Simulation summary

Calculations on Hf2MoWFe8 (space group P3m1) with r2SCAN yield a magnetic moment of 1.40 μ_B/atom.
Calculations on trigonal LaAlY2O6 (space group P3m1) with SevenNet-l3i5 (machine-learned potential) yield a mean atomic volume of 13.4 Å³ per atom.
Calculations on tetragonal Sr2TiN2F2 (space group I4/mmm) (at a pressure of 10 GPa) with LDA yield a mean atomic volume of 13.1 Å³ per atom.
Calculations on monoclinic BaNaAgSnSe4 (space group C2) (at a pressure of 2 GPa) with PBE yield a softest optical mode frequency at q = 0 (negative if unstable) of 29.33 cm-1.
Calculations on tetragonal tantalum digermanide (TaGe2) (space group I4/mmm) with r2SCAN (remark: without LO-TO splitting) yield a highest optical phonon frequency at Γ of 226 cm-1.
With PBEsol, we obtain for rutile hafnium oxide (uniaxial strain ε = +1% along [110]) a unit-cell edge length a of 4.856 angstrom, a lattice parameter c of 3.199 angstrom, a density of 9.267 g/cm3, an average distance from each atom to its closest neighbor of 2.086 angstrom, a shortest Hf nearest-neighbour distance of 2.082 angstrom and a longest Hf–neighbour distance in the first coordination sphere of 2.102 angstrom. When unstrained HfO2 (tetragonal, P42/nmc) is measured, the density is 10.01 g/cm³ (theoretical density).
Calculations on trigonal InAl3N3As (space group P3m1) (ε_biax = +1% in the (0001) plane) with PBEsol yield a strain perpendicular to the (0001) plane of -0.730 %.
Calculations on tetragonal zirconia (ZrO2) (space group P42/nmc) with WC yield an elastic stiffness coefficient c33 of 337.5 GPa, an elastic stiffness coefficient c44 of 48.76 GPa and a Poisson's ratio (Voigt–Reuss–Hill average) of 0.310. In experiments on it, the Poisson's ratio is 0.31 (298 K, partially stabilised with 3 mol% Y2O3).
Calculations on a sheet of In6TeS2Se3 (+1.2% biaxial strain in its plane) with PET-MAD-S 1.6 (machine-learned potential) yield an E_strained − E_unstrained of 2.129 meV/atom and a mean in-plane 2D stress (positive = tensile) of 0.789 N/m.
Calculations on Ga4ScAlN6 (space group Cm) (-2.4% uniaxial strain along [001]) with r2SCAN yield a unit-cell edge length a of 11.86 angstrom, a length of lattice vector b of 3.239 angstrom, a lattice parameter c of 7.449 angstrom, a density of 5.200 g/cm3, an average distance from each atom to its closest neighbor of 1.930 angstrom and a shortest Al nearest-neighbour distance of 1.872 angstrom.
With PBEsol, we obtain for rhombohedral ordered In0.2Ga0.6Al0.2P (space group R3m) (ε_biax = +0.75% in the (0001) plane) (remark: doubtful) a static dielectric constant κ of 12.7.
With PBE+D3(BJ), we obtain for β-indium monoselenide (+1.5% biaxial strain parallel to (0001), zero out-of-plane strain) (remark: without LO-TO splitting) a highest optical phonon frequency at Γ of 217 cm-1. In experiments on unstrained InSe (P63/mmc), the highest zone-centre phonon is 227 cm⁻¹ (micro-Raman at room temperature).
With r²SCAN+rVV10, we obtain for Pb2SnTiO6 (space group Pmm2) a calculated energy band gap of 2.37 eV.
Calculations on 2H-tungsten diselenide (space group P63/mmc) (uniaxial strain ε = -1.5% along [0001]) with PET-OMat-S+D3(BJ) (machine-learned potential) yield a mean atomic volume of 19.7 Å³ per atom. In the lab, unstrained WSe2 (P63/mmc) shows a volume of 20.15 Å³/atom (diffraction).
With PBE, we obtain for orthorhombic ordered Ga0.5Al0.5N (space group Pmn21) (ε_biax = +1.6% in the (001) plane) a hole effective mass (harmonic mean over directions) of 0.557 m_0, an E_strained − E_unstrained of 7.144 meV/atom and an average in-plane stress (tensile positive) of 6.399 GPa.
Calculations on hexagonal zinc tin nitride (ZnSnN2) (space group P-6m2) with LDA yield an electronic DOS in a window of about ±0.2 eV centered on the Fermi energy of 0.288 states/eV per atom.